Computed values

LaV2 (P6/mmm, hexagonal) by PBEsol+U (remark: not the ground state; doubtful) -> calculated band gap 0.00 eV
C18H12N2S2 (C2) by rVV10 -> mean electron effective mass 3.09 electron masses
YLuAu4O8 (I-4) by DFT (PBEsol) -> volume 12.5 Å³ per atom
Al4GaN4As (I-4m2) by r2SCAN+rVV10 -> volume 12.4 Å³ per atom
CuInSn2O6 (R3) by MACE-MPA-0 (machine-learned potential) -> volume 12.8 Å³ per atom
Co2Pt2NiAl (C2/m) by DFT (r2SCAN) (remark: doubtful: the cells may be in different spin or electronic states, so their differences needn't come from the stated change) -> net magnetic moment 0.73 μB per atom
La2CuIrAs2O2 (P-4m2) by hybrid DFT (HSE06) -> calculated band gap 0.00 eV
SeSn (I4/m, tetragonal) by hybrid DFT (HSE06) -> calculated band gap 1.68 eV [expt.: SeSn (orthorhombic (GeS-type, Pnma)): band gap 0.89 eV (single crystal, 300 K, optical absorption)]